DFT (r2SCAN) predicts that anatase TiO2 [#141] (+1.6% uniaxial strain along [001]) (remark: doubtful: two programs disagree under PBEsol) has a lattice thermal conductivity perpendicular to the c axis at 300 K of 11.39 W/m·K. Experiment gives TiO2 (I41/amd) a thermal conductivity of 13.9 W/(m K) (film, 345 nm, in the basal plane, 295 K, beam-offset time-domain thermoreflectance).
DFT (r2SCAN) gives Zr3GeO8 [I-42m] (remark: doubtful: two programs disagree under PBEsol) a lattice thermal conductivity perpendicular to the c axis at 300 K of 4.835 W/m·K.